At the PBEsol level, tetragonal Co3Zn(110) (space group P4/mmm) (t_film = 8.9 Å) shows a magnetic moment per atom of 1.2 μ_B/atom.

According to r²SCAN+rVV10, orthorhombic Mn2ZrWO8(100) (space group Cmmm) (t_film = 9.7 Å) (remark: not the ground state) has a magnetic moment per atom of 0.7 μ_B/atom.

At the r²SCAN level, a (0001) thin film of MnAu3 (thickness ~9 Å, Pt replacing the outermost Au atoms) shows a magnetic moment per atom of 1.2 μ_B/atom.

According to PBEsol, a (110) thin film of VIrCuGa (thickness ~10 Å, Ag replacing the outermost Cu atoms) has a magnetic moment per atom of 0.2 μ_B/atom.

At the r²SCAN level, clinopyroxene SrCoGe2O6(001) (t_film = 10.5 Å) shows a magnetic moment per atom of 0.3 μ_B/atom.

According to revTPSS, rhombohedral CoSnO3 (space group R-3) has a magnetic moment per atom of 0.6 μ_B/atom.

According to HISS, monoclinic Ni5Ge(100) (space group C2/m) (t_film = 7.4 Å) (remark: doubtful: the run may have ended in a false, metastable or unconverged electronic or spin state) has a magnetic moment per atom of 0.7 μ_B/atom.

According to AM05, tetragonal Mn4RhCo3 (space group I4/mmm) has a magnetic moment per atom of 2.0 μ_B/atom.

At the r²SCAN level, orthorhombic CoPd2Ni5(001) (space group Immm) (t_film = 15.0 Å) shows a magnetic moment per atom of 0.8 μ_B/atom.

According to LDA, trigonal Ca2MnI6 (space group P-31m) has a magnetic moment per atom of 0.6 μ_B/atom.

When Fe2CoSi (F-43m) is measured, the saturation moment per atom is 1.3 μB (polycrystal, 1.8 K, SQUID magnetometry). According to LDA, inverse Heusler Fe2CoSi (space group F-43m) has a magnetic moment per atom of 1.2 μ_B/atom.

According to v2-sregTM, WV3Se8 (space group Cm) has a magnetic moment per atom of 0.2 μ_B/atom.